Calculated properties

crystal	space group	case	functional	remark	result	lab value
perovskite YTiO3	Pnma	Mg substituting for Y, 1 in 8	HSE06	doubtful: it includes the strain energy of another functional's geometry	substitutional energy 2.75 eV	-
GeSb₄STe₆	#164	Cd_Sb center (next to 6 Te), 1 of 16 replaced	r2SCAN+rVV10	-	cell length a 4.196 Å; cell parameter along the c axis 23.69 Å; average distance from the impurity site to the 6 nearest atoms 3.038 Å; relative change in mean atomic volume -1.162 %	-
La₂Pd₂PAsO₂	#99	-	r2SCAN	-	cell length a 4.201 Å; cell parameter along the c axis 8.314 Å	-
Pd₈CdAu₇Bi₂	#8	-	HISS	-	theoretical VBM–CBM gap 0.00 eV	-
Fe₈Ga	#71	-	HISS	-	net magnetic moment μ 2.46 Bohr magnetons per atom	-
GdMnSb₂O₈	#3	-	PBEsol	-	formation energy -1.90 eV per atom	-
K₃CrO₈	#121	Ba_K center (12-fold site), 1 of 6 replaced	r2SCAN	-	cell length a 6.708 Å; cell parameter along the c axis 7.604 Å; average distance from the impurity site to the 12 nearest atoms 2.894 Å; relative change in mean atomic volume 1.063 %	-
CrMnSb₂O₈	#65	(010) surface, 9.9 Å slab	PBEsol+DMFT	not the ground state	largest long-lived d-shell local moment in the paramagnetic state 3.921 μB; max. instantaneous d moment 3.990 μB	-
HfTiSnS6	R3	sheet, 2 layers	HSE06+D3(BJ)	doubtful: the cells may differ in a second way, such as a distortion that only some of them made, so their differences needn't come from the stated change	theoretical VBM–CBM gap 1.34 eV	-
YScC₃N₆	#8	-	GLLB-SC	-	me* 1.06 m_0	-
scheelite-type LuVO₄	-	-	HISS	-	theoretical min. direct gap 5.066 eV	LuVO4 (I41/amd): band gap 3.79 eV (normal-incidence reflectance maximum)
GeSbTe3	R3m	-	r2SCAN+rVV10	-	formation energy -0.06 eV per atom	-
BaSrCd2	R3m	-	SOGGA11	-	density of states within about 0.4 eV of the Fermi energy 0.932 states/eV per atom	-
ordered GaAs₀.₆₂₅Sb₀.₃₇₅	#25	Te_As center (site 1 of 4), 1 of 10 replaced	MS-PBEl	doubtful: it includes the strain energy of another functional's geometry	substitutional energy 0.58 eV	-
ordered Hg₀.₅Zn₀.₅Te	#156	Cl_Te center (next to 4 Hg), 1 of 16 replaced	vdW-DF2	-	substitutional energy -0.66 eV	-
Zr₅RuSb₃	#193	Ru_Zr⁰ center (7-fold site), 36-atom simulation cell	optB88-vdW	-	density of states within about 0.4 eV of the Fermi energy 0.668 states/eV per atom	-
ZrCu₄Al₈	#71	Cᵢ⁰ center, 26-atom simulation cell	BEEF-vdW	-	density of states within about 0.4 eV of the Fermi energy 0.316 states/eV per atom	-
Ca₂ZrO₄	#55	P_O center (5-fold site), 1 of 16 replaced	DD-PBE0	-	theoretical energy gap between occupied and unoccupied states 2.321 eV; total spin moment per cell 1 μB; largest atomic spin magnetic moment 0.523 μB	-
MgYPt₂Si₂	#164	-	r2SCAN	-	cell length a 4.218 Å; cell parameter along the c axis 6.802 Å; theoretical density 8.867 g cm⁻³; mean distance to the closest neighbouring atom 2.615 Å; minimum nearest-neighbour distance 2.435 Å	-
SrCoGe₂	#166	-	HSE06	-	net magnetic moment μ 0.28 Bohr magnetons per atom	-
ordered BaMg₁.₅Zn₀.₅	#166	Hᵢ⁰ center, 24-atom simulation cell, with respect to the elemental phases	OFR2	doubtful: it includes the strain energy of another functional's geometry	formation energy -0.46 eV	-
Ca₅Ge₃H	#140	Hᵢ⁰ center, 36-atom simulation cell, with respect to the elemental phases	r2SCAN+SOC	doubtful: it includes the strain energy of another functional's geometry	formation energy -0.25 eV	-
Ir₂PdNi	#166	(11-20) surface, 6.7 Å slab	SOGGA	-	density of states within about 0.2 eV of the Fermi energy 1.872 states/eV per atom	-
YNi2Zn	Pmma	(001) surface, 19.6 Å film	r2SCAN	-	WF 3.48 eV	-